Calculations on PoTeO₄ in P2₁/c (carriers: electrons) with HSE06 hybrid DFT yield a smallest principal electron effective mass (HSE06) of 0.63 m_e, a maximum eigenvalue of the electron effective mass tensor at the HSE06 level of 4.50 m_e, an assured electron DOS mass mde calculated with the HSE06 hybrid functional of 1.76 m_e, a HSE06 conduction-band complexity factor of 2.5, an assured Fermi surface complexity factor for electrons from HSE06 of 2.2 and a minimum vertical separation between the two lowest conduction bands near the CBM (HSE06) of 0.01 eV.

Calculations on the (101̄4) facet of HfTaC₂ in R3̄m with RPBE yield an E_ads(N) from RPBE of 0.44 eV.

Calculations on the (0001) facet of BiNi₄O₈ in R3̄m with r2SCAN meta-GGA yield a r2SCAN E_ads(H₂, molecular) of -0.07 eV.

Calculations on IrSi₆₄ in R3̄m with r2SCAN meta-GGA yield a formation energy of 0.03 eV per atom.

With r2SCAN+U+rVV10, we obtain for La₂CoHfO₆ in P2₁/c a B0 of 164 GPa.

Calculations on Zn₂PtO₄ in P4₁22 with HSE06 hybrid DFT yield a calculated band gap Eg of 3.51 eV.

Calculations on β-In(IO₃)₃ (non-spin-polarized) with r2SCAN meta-GGA yield a density of 5.33 g/cm3 and an atomization energy per atom of 3.04 eV per atom.

Calculations on the (111) facet of double perovskite Ba₂CaMoO₆ with r2SCAN meta-GGA yield an E_surf of 1.14 J m-2.

With r2SCAN meta-GGA, we obtain for Cs2Ac2Ta3NbO14 in P4mm a magnetization M of 0.00 μ_B/atom.

Calculations on the (0001) surface of Bi2Si3O9 in P63/m (slab: large) with the study of adsorption in HSE06 (starting from r2SCAN's structures) yield a ΔE_ads(OH) at the HSE06 level of 2.61 eV.

With r2SCAN meta-GGA, we obtain for Ta₂IrAl₃ in P6₃/mmc a r2SCAN square-wire resistivity ρ (w = 8 nm, T = 300 K) of 37.6 micro-ohm cm.

Calculations on Ta₂WMo₂O₁₄ in C2/m with r2SCAN+rVV10 yield a density of 5.84 g/cm3, an E_hull (compound itself excluded from the hull) of 27 meV/atom and an atomization energy per atom of 6.55 eV per atom.

With r2SCAN meta-GGA, we obtain for Li2AgIn4Rh5F30 in P-3 a formation energy of -2.26 eV per atom.

In the lab, Cs2SiAs2 (Ibam) shows a volume of 35.06 Å³/atom (diffraction). Calculations on Cs₂SiAs₂ in P4₂/mcm with HSEsol yield a volume of 35.0 A^3/atom.

With a learned potential, on slabs that it relaxed and DFT didn't, we obtain for MoFe₃B₄ in Pm an area-weighted surface energy of the Wulff shape (MLIP-relaxed slabs, no DFT relaxation) of 2.95 J m-2, an area fraction of the dominant facet family in the Wulff shape (MLIP-relaxed slabs, no DFT relaxation) of 24 %, a Wulff shape flatness (MLIP-relaxed slabs, no DFT relaxation) of 1.11, an equilibrium morphology elongation (slabs optimised with an ML potential, not with DFT) of 1.02 and a sphericity Ψ of the Wulff construction from slabs optimized with a machine-learned interatomic potential and not with DFT of 0.95.

Calculations on rock salt PaN with r2SCAN meta-GGA yield a volume of 15.1 A^3/atom.

With HSE06 hybrid DFT, we obtain for Ba₃B₁₂Se₂ in I4/mmm a calculated Eg (direct) of 0.76 eV.

Calculations on TlIn₃(BO₃)₄ in R3̄c with r2SCAN+rVV10, averaged at 300 K yield a mean hole effective mass mh* of 2.21 m_e.

Calculations on BaSi₃O₇ in Ama2 with r2SCAN meta-GGA yield a self-trapping energy of the hole polaron of 1.22 eV and a self-trapped hole (STH) level above Ev of 2.85 eV.

Calculations on SrH₂S₄ in P1̄ with rev-vdW-DF2 yield a volume of 20.1 A^3/atom.

Calculations on Re₂O₅F in P4/mmm with r2SCAN meta-GGA yield a magnetization M of 0.00 μ_B/atom.

Calculations on CaPt₃ in Pm3̄m with r2SCAN meta-GGA yield a magnetization M of 0.00 μ_B/atom.

Calculations on ScZrFe₄ in F4̄3m with r2SCAN meta-GGA yield a density of 6.76 g/cm3, an E_hull (compound itself excluded from the hull) of -11 meV/atom, an atomization energy per atom of 4.94 eV per atom and a density of states at the Fermi energy of 0.34 per eV per atom.

Calculations on GaThSe₃ in R3̄ with r2SCAN+D4 yield a magnetization M of 0.00 μ_B/atom.

With HSE06 hybrid DFT, we obtain for Ba₃Ir₂O₉ in R3̄m a calculated band gap Eg of 1.97 eV.

With r2SCAN meta-GGA, we obtain for Li₆MgO₄ in Cmcm a volume of 9.1 A^3/atom.

Calculations on the (112̄0) facet of GaAl₂GeSiAs₃ in R3m with r2SCAN meta-GGA yield a r2SCAN-calculated adsorption energy E_ads for NH of 0.31 eV, a r2SCAN-calculated adsorption energy E_ads for NH₂ of -1.05 eV and an adsorption energy of NH relative to that of NH₂ at the r²SCAN level of 1.37 eV.

With r2SCAN meta-GGA, we obtain for Ru₃Rh in P3̄m1 a volume of 13.6 A^3/atom.

Calculations on BaLaPd₄Si₄ in P4/mmm with r2SCAN meta-GGA yield a shear modulus G of 40 GPa and a modulus of elasticity of 102 GPa.

Calculations on AgIn₂AsSe₂ in I4̄m2 with r2SCAN+rVV10 yield a B0 of 55 GPa.

Calculations on KHf₅Ta₃Sb₄S₂₄ in P312 with r2SCAN meta-GGA yield a formation energy of -1.17 eV per atom.

With r2SCAN+U, we obtain for Ni₁₁O₁₂ in C2 a formation energy of -1.14 eV per atom.